Computed values

| formula | symmetry | case | observed | functional | remark | result |
|---|---|---|---|---|---|---|
| CdZnNaKSbAs | P3m1, no. 156 | - | - | DFT-PBEsol | - | ΔE$_f$ -0.3 eV atom⁻¹ |
| Ga$_2$Na$_2$SeTe$_3$ | Fmm2, no. 42 | - | - | SevenNet-l3i5 (machine-learned potential) | - | volume per atom 28 Å³/atom |
| ordered W$_{0.75}$Mo$_{0.25}$S$_2$ | Imm2, no. 44 | 4 GPa | - | r2SCAN+D3(BJ) | - | volume per atom 17 Å³/atom |
| BaCaV2O7 | No. 5 | - | - | r2SCANh | - | computed band gap 4.7 eV |
| MnCaF$_6$ | P312, no. 149 | - | - | SCAN | - | ΔE$_f$ -3.3 eV atom⁻¹ |
| PtSnTiSe$_6$ | P312, no. 149 | 8 GPa | - | r2SCAN+rVV10 | - | a 6.266 Å; c lattice constant 5.472 Å; crystal density 7.457 g/cm3; average nearest-neighbor distance 2.530 Å; minimum first-shell coordination distance d$_{min}$ of Ti 2.539 Å; longest Ti bond length in the first coordination shell 2.539 Å |
| AlCd$_2$NaTe$_4$ | I-42m, no. 121 | - | - | DFT-HSE06 | - | computed band gap 2.0 eV |
| KZC | C2/m, #12 | - | K2ZnCl4 (Pna21): volume 29.54 Å³/atom (diffraction) | DFT (LDA) | doubtful: it relaxed to a cell whose proportions differ from the given one's by over 8% | volume per atom 23 Å³/atom |